LuScTe2Se2 (C2/c, No. 15); DFT-r2SCAN; volume 27 Å^3/atom
Cu-Zn-Al compound Cu6Zn2Al (Cmmm, No. 65); DFT-r2SCAN; volume 12 Å^3/atom
Sr2Si5N8 (Cc, No. 9); DFT-r2SCAN; volume 12 Å^3/atom
Nb2In2CS2 (R-3m, No. 166); vdW-DF3-opt2; volume 19 Å^3/atom
BeZnSnGeAs4 (I-4, No. 82); DFT-r2SCAN; volume 22 Å^3/atom
CsCaLaNi6P6 (P4/nmm, No. 129); DFT-r2SCAN; volume 17 Å^3/atom
HfTa3C4 (hafnium tantalum carbide) (Pm-3m, No. 221); DFT-r2SCAN; volume 11 Å^3/atom
Nb3C2N (P63/mmc, No. 194); DFT-r2SCAN; volume 11 Å^3/atom
HfCo3B2 (P6/mmm); DFT-r2SCAN; volume 10 Å^3/atom; vs observed: volume = 10.27 Å³/atom (diffraction)
ThOBr2 (R3m, No. 160); vdW-DF-cx; volume 25 Å^3/atom
Bi4Ta9Nb3S24 (bismuth tantalum niobium sulfide) (P-62m, No. 189); DFT-HSE06; volume 20 Å^3/atom
lead carbonate (R3m, No. 160); rev-vdW-DF2; volume 13 Å^3/atom; vs observed: PbCO3 (Pnma): volume = 13.54 Å³/atom (diffraction)